Simulation summary

WMoS2Se2 [P3m1], (0001) in-plane biaxial strain of +2.4%
functional: rev-vdW-DF2
calculated minimum direct band gap: 1.188 eV
experimental value: WMoS2Se2 (alloy, P63/mmc): optical gap = 1.74 eV (nanostructure, UV-Vis absorbance)

rhombohedral tungsten disulphide
functional: DFT-LDA
calculated minimum direct band gap: 1.980 eV
experimental value: smallest direct gap = 2.06 eV (3R, 77 K, A exciton transition energy, exciton binding not added)

HfSiO4 [Cmmm], -3% biaxial strain in the (001) plane, other dimensions held
functional: DFT (PBE)
calculated minimum direct band gap: 2.051 eV

cinnabar-type mercury oxide, under uniaxial strain of -0.75% in the [1-100] direction
functional: HSE06@PBE
calculated minimum direct band gap: 2.345 eV

h-boron nitride, under uniaxial strain of -0.75% in the [1-100] direction
functional: PBE0@PBE
calculated minimum direct band gap: 5.609 eV
experimental value: BN (hexagonal (layered), P63/mmc): smallest direct gap = 6.42 eV (film, 300 K, photocurrent excitation spectroscopy)

ferroelectric orthorhombic hafnium dioxide, at 10 gigapascals
functional: TPSS
calculated minimum direct band gap: 4.895 eV
experimental value: HfO2 (monoclinic, P21/c) at ambient pressure: smallest direct gap = 5.61 eV (powder, 300 K, diffuse reflectance)

Li4TeO5 [P-1]
functional: PBE0
calculated minimum direct band gap: 5.511 eV

SnS2 [Fd-3m]
functional: DFT (PBEsol)
calculated minimum direct band gap: 1.167 eV
experimental value: SnS2 (P-3m1): smallest direct gap = 2.88 eV (optical measurement)

1T-hafnium disulphide [P-3m1], +2.25% [1-100]/[0001] shear strain
functional: PBE+D3(BJ)
calculated minimum direct band gap: 1.763 eV

WMo3S8 [P-6m2], (0001) in-plane biaxial strain of -1%
functional: PBE+D3(BJ)
calculated minimum direct band gap: 1.700 eV

BaPbZr2O6 [Pmm2], under uniaxial strain of +1% in the [001] direction
functional: PBE0@PBE
calculated minimum direct band gap: 5.773 eV

AlInN2 [P4/mmm], same cell size and shape as ScInN2
functional: DFT (PBEsol)
calculated minimum direct band gap: 0.955 eV
experimental value: Al0.5In0.5N (alloy, wurtzite, P63mc): optical gap = 2.56 eV (film, sputtered on sapphire, degenerate n-type 10^20-10^21 cm-3, Burstein-Moss shifted)

rocksalt barium telluride
functional: PBE0
calculated minimum direct band gap: 3.470 eV

alpha-Sr3P2O8 [R-3m], (0001) in-plane biaxial strain of +0.8%
functional: PBE0@PBE
calculated minimum direct band gap: 8.631 eV

Mn4SeTe3 [P4mm]
functional: DFT-LDA
calculated minimum direct band gap: 0.397 eV

2H-WSe2 [P63/mmc]
functional: DFT-LDA
calculated minimum direct band gap: 1.546 eV
experimental value: smallest direct gap = 1.69 eV (as the energy of the A exciton, extrapolated to 0 K, by reflectance contrast spectroscopy, on a flake 20 nm thick)

cubic perovskite yttrium orthoaluminate [Pm-3m]
functional: GW (G0W0 from PBE)
calculated minimum direct band gap: 5.253 eV

GaAl5Sb6 [Pm]
functional: HSE06@PBE
calculated minimum direct band gap: 1.482 eV

Zn3InGaO6 [R3m]
functional: r²SCAN+D3(BJ)
calculated minimum direct band gap: 1.582 eV

MgHg3ZnTe5 [Imm2], (100) in-plane biaxial strain of +0.75%
functional: PBE+D4
remark: doubtful: the gap is so narrow that the bands may be crossed or inverted
calculated minimum direct band gap: 0.069 eV

NaNbS2 [P63/mmc]
functional: DFT (PBE)
calculated minimum direct band gap: 1.440 eV

Al2AsSb [P3m1]
functional: HSE06 hybrid DFT
calculated minimum direct band gap: 0.817 eV

HgZnS2 [P63mc]
functional: HSE06 hybrid DFT
calculated minimum direct band gap: 1.141 eV

lithium orthotitanate (Li4TiO4) [Cmcm], under uniaxial strain of -0.5% in the [001] direction
functional: DFT (PBE)
calculated minimum direct band gap: 4.631 eV